DFT results

At the r2SCAN level, ScCr4Al8 (I4/mmm) shows an antiferromagnetic ordering temperature of 1600 K and a slowest spin-wave velocity v_sw of 100 km/s. At the r2SCAN level, VZn5 (Cmmm) shows an antiferromagnetic ordering temperature of 710 K, a T_MF of 822 K, a Weiss temperature θ_W of -128 K, a bandwidth of spin-wave excitations of 380 meV, a max. magnon speed of 120 km/s and a slowest spin-wave velocity v_sw of 75 km/s. At the r2SCAN+U level, BiEu₄I₅ (#12) shows an antiferromagnetic ordering temperature of 10 K, a T_MF of 30 K and a Weiss temperature θ_W of -29 K. According to r2SCAN, AsCoLi (#129) (remark: The state that began with all its spins parallel has moments of quite other sizes, and lies 9.1 meV per spin above this order in r2SCAN, which is far less than in the model. So its spins don't follow the model, and none of these values can be relied on) has an antiferromagnetic ordering temperature of 96 K, a T_MF of 149 K, a bandwidth of spin-wave excitations of 154 meV and a max. magnon speed of 77 km/s. According to r2SCAN, Pd₂V₃ (#139) (remark: The state that began with all its spins parallel has lost its moments, and lies 16 meV per spin above this order in r2SCAN, which is far less than parallel spins do in the model. So its spins don't follow the model, and none of these values can be relied on) has an antiferromagnetic ordering temperature of 335 K, a Weiss temperature θ_W of -343 K and a max. magnon speed of 66 km/s. According to r2SCAN+U, Ag₂F₄Ni (#55) has an antiferromagnetic ordering temperature of 2.3 K, a T_MF of 4.5 K, a Weiss temperature θ_W of 1.6 K and a max. magnon speed of 0.27 km/s. In experiments on Ag2NiO2 (C2/m), the Néel temperature is 56 K (by magnetic susceptibility, on a powder) and the Curie-Weiss temperature is -33 K (from a fit below 260 K, from the magnetic susceptibility, on a powder). At the r2SCAN level, Ag₂NiO₂ (#12) shows an antiferromagnetic ordering temperature of 54 K, a T_MF of 79 K and a Weiss temperature θ_W of 68 K. At the r2SCAN level, Cu₃FeSc₄ (#123) shows an antiferromagnetic ordering temperature of 655 K, a T_MF of 1040 K, a Weiss temperature θ_W of 994 K and a bandwidth of spin-wave excitations of 793 meV.